Simulation summary

| Formula | Space group | Case | Theory | Remark | Formation energy [eV/atom] | lab value |
|---|---|---|---|---|---|---|
| ordered BaZr0.5Hf0.5O3 | P4/mmm | started as P4/mmm | DFT-PBE | - | -3.34 | - |
| Tl2SbCl | P-6m2 | - | DFT-PBE | doubtful: it includes the strain energy of another functional's geometry | -0.21 | - |
| mercury(II) sulfide | P63mc | - | SevenNet-l3i5 (machine-learned potential) | - | -0.14 | HgS (cinnabar (red), P3121): formation enthalpy -0.3014 eV/atom |
| FePt2Ni9 | Cmmm | - | DFT-PBE | - | -0.07 | - |
| ordered Ta0.5Nb0.5S2 | P-6m2 | - | TPSS | doubtful: it includes the strain energy of another functional's geometry | -1.03 | - |
| YHf2Zr | Pmm2 | - | DFT-PBEsol | - | 0.08 | - |
| MgFeO2 | R-3m | - | DFT-r2SCAN | doubtful: it includes the strain energy of another functional's geometry | -2.08 | - |
| TaMoC2 | P4/mmm | - | DFT (LDA) | doubtful: it includes the strain energy of another functional's geometry | -0.27 | - |
| ScBi2FeO6 | R3 | - | DFT-PBE | - | -1.77 | - |
| LaI2 | - | sheet | DFT-r2SCAN | - | -1.78 | - |
| LaCu2 | P6/mmm | - | WC | - | -0.19 | - |
| MnAl4 | Im-3m | - | SevenNet-0 (machine-learned potential) | - | -0.18 | MnAl4 (P63/mmc): formation enthalpy -108.4 kJ/mol |